DFT results

- PbSrTiSnO₆ [P4/mmm], lattice parameters set to PbSrHfSnO₆ values: optB88-vdW theoretical band gap 1.45 eV
- BaMg₂P₂ [P3̄m1], +1.2% (101̄0) biaxial strain: HSE06@PBE theoretical band gap 1.74 eV
- ordered MoSe₁.₅Te₀.₅ [P3m1], (0001) in-plane biaxial strain of +2.4%, no out-of-plane cell relaxation: GLLB-SC theoretical band gap 0.62 eV; vs experimental value: MoSe1.5Te0.5 (alloy, P63/mmc): optical gap = 1.42 eV (1 layer, photoluminescence peak)
- BiScAl₂O₆ [I4̄2m]: DFT-LDA theoretical band gap 2.34 eV
- tin(II) bromide (SnBr₂) [Pnma], (001) in-plane biaxial strain of -3.6%, no out-of-plane cell relaxation: DFT-LDA theoretical band gap 2.21 eV; vs experimental value: unstrained SnBr2 (Pnma): band gap = 3.4 eV (powder, 300 K, diffuse reflectance)
- beta-silicon carbide: HSE06 hybrid DFT theoretical band gap 2.27 eV; vs experimental value: band gap = 2.39 eV (3C, 298 K)
- lead oxalate (PbC₂O₄) [P1̄]: rev-vdW-DF2 theoretical band gap 2.69 eV
- Ni₃Sn₂Sb₂ [Cm], -2.4% (001) biaxial strain: DFT (PBE) theoretical band gap 0.00 eV
- NbTi [Pm3̄m], lattice parameters set to NbRu values: DFT (PBE) theoretical band gap 0.00 eV
- rock-salt mercury telluride [Fm3̄m], starting from the halite prototype: DFT (PBE) theoretical band gap 0.00 eV; vs experimental value: HgTe (F-43m): band gap = 0.0 eV (300 K)
- GaSc₂BN₄ [Pm]: DFT (PBEsol) theoretical band gap 1.81 eV
- GeBrI, sheet, +1% biaxial strain in its plane: HSE06@PBE theoretical band gap 3.03 eV
- LiIn₃Ga₃Bi [P4mm]: WC theoretical band gap 0.00 eV
- Rb2TaNbO6 [Pmm2], at 5 GPa: r2SCAN meta-GGA theoretical band gap 2.47 eV
- Na₂AgSn [P6₃/mmc]: LAK theoretical band gap 0.00 eV
- Ge₂Sb₂S₂Te₃ [Cm]: DFT (PBE) theoretical band gap 0.32 eV
- InGaBiCl [P63mc]: r2SCAN+D3(BJ) (remark: doubtful: the gap is so narrow that the bands may be crossed or inverted) theoretical band gap 0.08 eV
- laurite (ruthenium disulfide), relaxed from P1: r2SCAN+rVV10 theoretical band gap 0.86 eV; vs experimental value: band gap = 1.4 eV (laurite, approximate value)
- NiRu [R3̄m], +2.4% (0001) biaxial strain: r2SCAN meta-GGA theoretical band gap 0.00 eV
- Ni₄AgCuSn₂ [R3̄m], uniaxial [0001] strain of +2.25%, laterally clamped: DFT-LDA theoretical band gap 0.00 eV
- vacancy-ordered double perovskite Rb2WCl6 [Fm-3m], -1% biaxial strain in the (111) plane: optB86b-vdW theoretical band gap 0.00 eV
- SnO2 [C2], -2% biaxial strain in the (001) plane: PBE0@PBE theoretical band gap 4.74 eV; vs experimental value: unstrained SnO2 (rutile, P42/mnm): band gap = 3.7 eV (0 K)
- SnHg₃Hf₄O₁₂ [Im3̄]: HSE06@PBE theoretical band gap 3.22 eV
- CaTe2 [Pa-3]: PBEsol0 theoretical band gap 3.24 eV
- SrAl₂HfO₆ [P4/mmm]: HSE06+D3(BJ)-ATM theoretical band gap 3.60 eV
- NaSnP [P6₃mc]: DFT-LDA theoretical band gap 0.50 eV; vs experimental value: optical gap = 0.95 eV (from a Tauc plot for an indirect gap, at an unstated temperature, by diffuse reflectance)
- cadmium sulfide (CdS) [P6₃mc], -0.5% (101̄0) biaxial strain: GLLB-SC theoretical band gap 2.27 eV; vs experimental value: unstrained CdS (phase not stated): band gap = 2.4 eV (bulk macrocrystals)
- BaAl2HfO6 [R32]: DFT (PBEsol) theoretical band gap 3.25 eV
- BaSrZr₂O₆ [P4/mmm]: DFT-LDA theoretical band gap 3.22 eV
- MnFeNi2 [Pmmm], -1.2% uniaxial strain along [001]: DFT (PBE) theoretical band gap 0.00 eV
- La-123 (La-123): LAK theoretical band gap 0.00 eV
- NbTi₃Si₂Ge₂ [Pmmm]: RPBE theoretical band gap 0.00 eV